With GFN1-xTB (tight binding), we obtain for ordered Sn0.5Ge0.5 (Pmma, No. 51) a volume of 28.3 Å³/atom. Calculations on ordered Ge0.5Si0.5CrTe3 (R3, No. 146) with HSE yield a net moment of 0.60 μB/atom. With B3LYP, we obtain for MgZnW2O8 (P2) (at 12 GPa) a calculated smallest direct gap of 4.759 eV. Calculations on PdNi3 (Fm-3m, No. 225) with SCAN yield a net moment of 0.61 μB/atom. Experimentally, Ni0.75Pd0.25 (alloy, Fm-3m) has a saturation moment per atom of 0.59 μB.